First-principles data

Crystal  Symmetry  System  lab value  Method  Remark  Result
parascandolaite (potassium magnesium fluoride)  -  -  a = 3.973 Å (perovskite, cubic or pseudocubic perovskite cell)  r2SCAN+rVV10  -  cell length a 3.962 Å
zircon-type lutetium orthovanadate  -  -  band gap = 3.8 eV (single crystal)  PBE0  -  calculated lowest direct bandgap 5.36 eV
1T-vanadium diselenide  P-3m1, #164  -  -  revPBE+D3  in its own antiferromagnetic order  net magnetic moment μ 0.00 μ_B/atom
paramelaconite (Cu4O3)  -  -  -  vdW-DF-cx  in its own antiferromagnetic order  net magnetic moment μ 0.00 μ_B/atom
potassium peroxide  Cmce, #64  -  formation enthalpy = -494.1 kJ/mol (298.15 K)  BLYP  -  formation energy per atom -1.15 eV atom⁻¹
corundum-type Mg4Ta2O9  P-3c1, #165  structure relaxed at the r²SCAN level  -  DD-RSH-CAM with spin-orbit coupling  -  calculated band gap Eg 7.63 eV
B2 YRh  -  -  formation enthalpy = -152.2 kJ/mol, or -0.7887 eV/atom (powder, direct synthesis calorimetry at 1473 K)  LAK  -  formation energy per atom -0.86 eV atom⁻¹
C15 LaRu2  Fd-3m  -  -  revPBE  -  formation energy per atom -0.09 eV atom⁻¹
nickel tantalate  P4_2/mnm, #136  -  -  PBE+U  of the electrons alone, at long wavelengths  index of refraction (n) 2.35; optical birefringence 0.111
KSb5S8  Pc  on the r2SCAN+rVV10 structure  optical gap = 1.82 eV (crystalline)  r2SCAN0  -  calculated band gap Eg 3.00 eV
1T-zirconium disulfide  P-3m1, #164  -  -  r2SCAN0  -  maximum Gamma-point phonon wavenumber with the LO-TO correction 366 cm-1
Ni31Si12  P321  -  -  LDA  -  B0 244 GPa
CdIn2S4  Fd-3m  -  band gap = 2.2 eV (single crystal, 0 K, electrical measurements)  PBE0  -  calculated band gap Eg 2.91 eV
rutile MgF2  P42/mnm  on the r2SCAN structure  optical gap = 11.8 eV (single crystal, approximate one-photon absorption edge)  DD-RSH-CAM  -  calculated band gap Eg 14.24 eV
tetragonal CsPb2Br5  -  -  a = 8.476, c = 15.197 Å (powder XRD)  PBEsol  -  c-axis length 15.254 Å
La3 S4  I-43d, #220  -  bulk modulus = 74 GPa  rev-vdW-DF2  -  B0 82 GPa